Calculated properties

A (110) slab of orthorhombic F₃FeNa [Cmcm] (d_slab = 9.0 Å) was studied in GGA-PBE, where its average nearest-neighbor distance ⟨dNN⟩ equals 2.053 Å, its distance between the top and bottom atomic planes of the slab equals 8.121 Å and its shortest interatomic contact equals 1.901 Å. Within GGA-PBEsol, NiAs-type STi is found to have a density of states N(E) averaged over approximately EF ± 0.4 eV of 0.635 states/eV per atom. Within LDA, monoclinic AlAs₈Ga₆In [Pm] is found to have a ΔHf of -0.33 eV per atom. Within PET-OMAD-S (machine-learned potential), a (11-20) slab of trigonal MgSe₂Zn [P3m1] (d_slab = 6.1 Å) is found to have a surface energy per unit area of 0.40 J/m2. Within CHGNet 0.3.0 (machine-learned potential), orthorhombic CrO₈Ta₂Ti [Imm2] is found to have an elastic Debye temperature θD of 400.1 K. A neutral H interstitial in GaAl3N4 [P-43m] (32-atom cell) was studied in revPBE+D3(BJ), where its calculated maximum gap around the Fermi energy equals 3.132 eV and its calculated ε(lowest unoccupied) − ε(highest occupied) equals 0.000 eV. In experiments on Al0.75Ga0.25N (alloy, wurtzite, P63mc), the band gap is 5.25 eV (film, 300 K, deep-UV photoluminescence). A (110) slab of monoclinic Fe₄Ni₃ [C2/m] (d_slab = 3.9 Å) was studied in GGA-PBE, where its magnetization M equals 1.90 μB/atom. Neutral antisite aluminum on the phosphorus sublattice in orthorhombic Al₄As₃P [Pmm2] (biaxially strained by -2.4% in the (001) plane, supercell of 32 atoms, pure-element chemical potentials) was studied in SevenNet-l3i5 (machine-learned potential), where its energy of formation equals 3.40 eV. Within r²SCAN, a (0001) slab of trigonal GeSiTa [P3₂12] (d_slab = 8.9 Å) is found to have an electron work function of 4.33 eV. Within GGA-PBE, a (11-20) slab of trigonal C₂Cs₂Pt [P-3m1] (d_slab = 11.5 Å) is found to have a surface energy per unit area of 0.23 J/m2. The (10-10) surface of InGa5P3As3 [P31m] (12.0 Å film) was studied in r²SCAN (remark: doubtful: it includes the strain energy of another functional's geometry), where its surface energy per unit area equals 0.62 J/m2. A (11-20) slab of 3R delafossite CuO₂Y (d_slab = 3.5 Å) was studied in revPBE, where its electron affinity equals 2.00 eV. Within PET-OMat-S+D3(BJ) (machine-learned potential), a neutral S vacancy (site 5 of 5) in W2Mo2S5Se3 [P3m1] (36-atom cell, from the pure elements) is found to have an energy of formation of 3.69 eV. The (100) surface of MgCu2O3 [Pmmn] (8.1 Å film) was studied in revPBE+D3(BJ), where its electron affinity equals 4.25 eV. Within GGA-PBEsol, a (11-20) slab of trigonal Cd₂S₃TeZn₂ [P3m1] (d_slab = 6.1 Å) is found to have a surface energy per unit area of 0.26 J/m2. Within GGA-PBEsol, the (11-20) surface of RuCoNi [P3m1] (6.4 Å film) is found to have an average nearest-neighbor distance ⟨dNN⟩ of 2.391 Å, a distance between the top and bottom atomic planes of the slab of 4.987 Å and a shortest interatomic contact of 2.353 Å. orthorhombic Ga₃P₂Sb [Imm2] was studied in GGA-PBEsol, where its lattice constant a equals 3.995 Å, its b-axis lattice constant equals 11.98 Å, its c lattice constant equals 5.656 Å, its mass density equals 4.818 g/cm3, its average nearest-neighbor distance ⟨dNN⟩ equals 2.396 Å and its average bond length from P to its 4 closest atoms equals 2.376 Å. Within GGA-PBE, a (110) slab of tetragonal CoFe₂Pd [P4/mmm] (d_slab = 7.6 Å) is found to have a magnetization M of 1.96 μB/atom. A (010) slab of monoclinic Ge₂SnTe₃ [Cm] (d_slab = 6.4 Å) was studied in HSE06@PBE, where its calculated Eg equals 0.86 eV. A neutral missing antimony atom in cubic CoSb₃ [Im-3] (cobalt-rich, 32 atoms/cell) was studied in GGA-PBE, where its energy of formation equals 2.52 eV. Within r²SCAN, trigonal GaIn₅N₆ [P31m] is found to have a lattice constant a of 6.044 Å and a c lattice constant of 5.633 Å. A sheet of SnCuO2 [P4mm] (2 layers) was studied in PBE+D3(BJ) (remark: doubtful), where its electron work function equals 5.16 eV. Within r²SCAN, a titanium-for-gallium substitution (site 4 of 5) in trigonal AsGa₅InP₅ [P3m1] (with 20% titanium) is found to have a total magnetization of the cell of 1 μB and a highest spin moment of any atom of 0.703 μB. Within GGA-PBE, In substituting for Mg in MgZnO2 [P-4m2] (under +2% of biaxial strain in the (001) plane, 25% In) is found to have a calculated maximum gap around the Fermi energy of 1.114 eV and a calculated ε(lowest unoccupied) − ε(highest occupied) of 0.000 eV. In experiments on MgZnO2 (alloy, P63mc), the band gap is 4.5 eV (film). Within GGA-PBE, orthorhombic CuSe₂ [Pnnm] is found to have a lattice constant a of 5.061 Å, a b-axis lattice constant of 6.227 Å, a c lattice constant of 3.814 Å, a mass density of 6.121 g/cm3, an average nearest-neighbor distance ⟨dNN⟩ of 2.442 Å and a shortest interatomic contact of 2.374 Å. Experiment gives CuSe2 (Pnnm) a = 5.023, b = 6.196, c = 3.747 Å (on the paper's own axes). Within GGA-PBEsol, a tin-for-aluminum substitution in w-AlN (1 out of 24) is found to have a total magnetization of the cell of 0.926 μB and a highest spin moment of any atom of 0.204 μB. Within GGA-PBE, an aluminum-for-silicon substitution (site 4 of 5) in monoclinic GeSi₇Ti₄ [C2] (with 4.76% aluminum) is found to have a density of states N(E) averaged over approximately EF ± 0.4 eV of 0.373 states/eV per atom. The (100) surface of Hg3In [Pmmn] (8.5 Å film) was studied in GGA-PBEsol, where its electron work function equals 4.26 eV. Within optB88-vdW, a sheet of InSbTe3 [R3m] (2 layers) (remark: doubtful) is found to have an ionization potential of 3.90 eV. orthorhombic IrNiSi₂ [Pmn2₁] was studied in GGA-PBEsol, where its density of states N(E) averaged over approximately EF ± 0.4 eV equals 0.207 states/eV per atom. A (001) slab of orthorhombic FeSb₂ [Pnnm] (d_slab = 7.8 Å) was studied in GGA-PBEsol (remark: doubtful), where its surface energy per unit area equals 1.30 J/m2. Within r²SCAN, orthorhombic AuTh [Cmcm] is found to have a density of states N(E) averaged over approximately EF ± 0.4 eV of 0.952 states/eV per atom.